Simulation summary

| Compound | Space group | Theory | Shear modulus [GPa] | Elastic modulus [GPa] | Transverse contraction ratio | ρ$_{calc}$ [g cm⁻³] | Bulk modulus under hydrostatic loading [GPa] | Universal anisotropic index | expt. |
|---|---|---|---|---|---|---|---|---|---|
| Tb3Cu3Sb4 | I-43d | r²SCAN | 55.9 | 137 | 0.23 | 8.77 | 83.6 | 0.00 | - |
| VCrCo$_{2}$ | P4/mmm | r²SCAN | 106 | 271 | 0.27 | 7.76 | 200 | 0.83 | - |
| NiCoFeF$_{6}$ | P4$_{2}$nm | r2SCAN+U | 37.1 | 101 | 0.36 | 4.54 | 117 | 2.6 | - |
| Sc$_{2}$Fe$_{3}$Co | R-3m | r²SCAN | 75.9 | 190 | 0.25 | 6.05 | 127 | 0.19 | - |
| Mg2Ni3Ir | R-3m | r²SCAN | 75.7 | 195 | 0.29 | 8.48 | 152 | 0.25 | - |
| ordered Mg$_{0.5}$Cd$_{0.5}$Te | I-42d | r2SCAN+rVV10 | 13.2 | 35.8 | 0.35 | 4.79 | 40.4 | 1.0 | - |
| TaMnFeSn | F-43m | r²SCAN | 81.4 | 206 | 0.26 | 11.2 | 145 | 0.52 | - |
| perovskite BaZrS$_{3}$ | - | r2SCAN+rVV10 | 36.5 | 94.8 | 0.30 | 4.34 | 78.4 | 0.31 | Young's modulus = 84.2 GPa (single crystal, nanoindentation) |